DFT results

In experiments on SrSnO3 (Pnma), the ionisation energy is 7.923 eV (film, 11 nm, in situ UPS). Within band alignment in G0W0 (on r2SCAN's bands), the (010) surface of orthorhombic SrSnO3 [Pnma] (remark: from the mean of two faces 1.8 eV apart; about 1.9 eV more on a face of like energy) is found to have an ionisation energy by G0W0 of 6.69 eV and an electron affinity by G0W0 at the most stable face of 2.49 eV. the Ga$_{2}$BaGeS$_{6}$ (21$\bar{3}$) surface [#1] was studied in band alignment in G0W0 (on r2SCAN's bands) (remark: from the mean of two faces 0.3 eV apart; a learned potential puts a cut that couldn't be used 0.18 J/m² lower), where its ionisation energy by G0W0 equals 7.62 eV and its electron affinity by G0W0 equals 3.31 eV. Experimentally, SnBaO3 (Pm-3m) has an ionisation energy of 7.01 eV and an electron affinity of 3.91 eV. the cubic SnBaO$_{3}$ (100) surface was studied in band alignment in G0W0 (on r2SCAN's bands) (remark: from the mean of two faces 2.0 eV apart), where its ionisation energy by G0W0 equals 6.28 eV and its electron affinity by G0W0 at the most stable face equals 3.16 eV. the AlCdSbS (010) surface [#29] was studied in band alignment in G0W0 (on r2SCAN's bands), where its ionisation energy by G0W0 equals 5.88 eV and its electron affinity by G0W0 at the most stable face equals 3.73 eV. The (001) surface of ZnAs [Pbca] was studied in band alignment in G0W0 (on r2SCAN's bands) (remark: about 0.4 eV less on a face of like energy), where its ionisation energy by G0W0 equals 5.16 eV and its electron affinity by G0W0 at the most stable face equals 4.28 eV. The (110) surface of MgCdGe2P4 [I-4] was studied in band alignment in G0W0 (on r2SCAN's bands), where its ionisation energy by G0W0 equals 6.13 eV, its electron affinity by G0W0 equals 3.86 eV, its margin for making hydrogen at pH 7 by G0W0 equals 0.17 eV, its margin for making oxygen at pH 7 by G0W0 equals 0.87 eV and its limiting margin for splitting neutral water by G0W0 at the most stable face equals 0.17 eV. the Al$_{2}$Te$_{3}$ (10$\bar{1}$) surface [#9] was studied in band alignment in G0W0 (on r2SCAN's bands), where its ionisation energy by G0W0 equals 6.37 eV and its electron affinity by G0W0 at the most stable face equals 3.80 eV. The (110) surface of HgBeTe2 [I-42d] was studied in band alignment in G0W0 (on r2SCAN's bands), where its ionisation energy by G0W0 equals 5.99 eV and its electron affinity by G0W0 equals 3.90 eV. Within band alignment in G0W0 (on r2SCAN's bands), the low-temperature Li$_{3}$AsO$_{4}$ (010) surface is found to have an ionisation energy by G0W0 of 8.82 eV and an electron affinity by G0W0 of 0.64 eV. the Bi$_{4}$GeTe$_{7}$ (0001) surface [#164] was studied in band alignment in G0W0 (on r2SCAN's bands), where its ionisation energy by G0W0 equals 5.61 eV and its electron affinity by G0W0 at the most stable face equals 4.61 eV. the K$_{6}$Si$_{2}$O$_{7}$ (10$\bar{2}$) surface [#14] was studied in band alignment in G0W0 (on r2SCAN's bands), where its ionisation energy by G0W0 equals 5.80 eV and its electron affinity by G0W0 at the most stable face equals -1.02 eV. Within band alignment in G0W0 (on r2SCAN's bands), the LiSi$_{2}$N$_{3}$ (110) surface [#36] (atoms: as cut) is found to have an ionisation energy by G0W0 of 6.88 eV and an electron affinity by G0W0 of -0.55 eV.